In2GaAs2Sb (P3m1), neutral indium-site vacancy (V_{In}) (next to 4 As), 24 atoms per supercell, pure elements as reference | PBE | formation energy 2.8 eV
Sc3Y2N5 (I4/mmm), neutral nitrogen-site vacancy (V_{N}) (next to 6 Sc), 50 atoms per supercell, pure elements as reference | PET-OMat-S+D3(BJ) (machine-learned potential) | formation energy 3.5 eV
InTe (P63/mmc), neutral O interstitial, 32-atom cell, Te-rich | PBE+D3 (remark: doubtful: it includes the strain energy of another functional's geometry) | formation energy -0.5 eV
Ge2Si (C2/m), neutral antisite germanium on the silicon sublattice (Ge_{Si}), biaxially strained by +0.5% in the (001) plane ({311} in cubic notation), cell of 36 atoms, germanium-rich conditions | PET-OMat-S (machine-learned potential) | formation energy 0.0 eV
Ge3Si5 (P3m1), neutral Ge interstitial, 32-atom cell, Ge-rich | vdW-DF (remark: doubtful: it includes the strain energy of another functional's geometry) | formation energy 4.2 eV
CoV2O6 (C2/m), neutral F interstitial, 27-atom cell, from the pure elements | PBE (remark: doubtful: it includes the strain energy of another functional's geometry) | formation energy -1.4 eV
Hf2Ge (I4/mcm), neutral O interstitial, 24-atom cell, Hf-rich | PBEsol (remark: doubtful) | formation energy -4.3 eV
W3MoS2Se6 (P3m1), neutral Se vacancy (site 6 of 6), 36-atom cell, from the pure elements | PET-OMat-S (machine-learned potential) (remark: doubtful: it includes the strain energy of another functional's geometry) | formation energy 2.7 eV
Ir2PtPdSi4 (Pm), neutral antisite platinum on the palladium sublattice (Pt_{Pd}), 32 atoms per supercell, pure elements as reference | MS2 (remark: doubtful: it includes the strain energy of another functional's geometry) | formation energy -0.3 eV
Ni2Si (Fm-3m), neutral nickel-site vacancy (V_{Ni}), 24-atom cell, Ni-rich growth conditions | r2SCAN | formation energy 1.6 eV
In5GaP6 (P-4m2), neutral Ga-on-In antisite (site 1 of 3), 24-atom cell, from the pure elements | PBEsol | formation energy -0.3 eV
ordered Ge0.1875Si0.8125 (Cm), neutral silicon-site vacancy (V_{Si}) (site 12 of 13), 32-atom cell, Ge-rich growth conditions | LDA (remark: doubtful: it includes the strain energy of another functional's geometry) | formation energy 3.1 eV
wurtzite AlN (P6_3mc), neutral aluminum self-interstitial (Al_{i}), 48-atom cell, Al-rich growth conditions | PBE (remark: doubtful: it includes the strain energy of another functional's geometry) | formation energy 9.9 eV
hexagonal-diamond Ge, neutral copper interstitial (Cu_{i}), 48 atoms per supercell, pure elements as reference | r2SCAN | formation energy 2.0 eV
ZnAl2O4 spinel (Fd-3m), neutral oxygen-site vacancy (V_{O}), 28 atoms per supercell, pure elements as reference | PBE | formation energy 5.6 eV
Pd (Fm-3m), neutral Pd vacancy, 27-atom cell, from the pure elements | PBE | formation energy 1.3 eV [measured: Pd (Fm-3m): vacancy formation energy 1.85 eV (by positron annihilation)]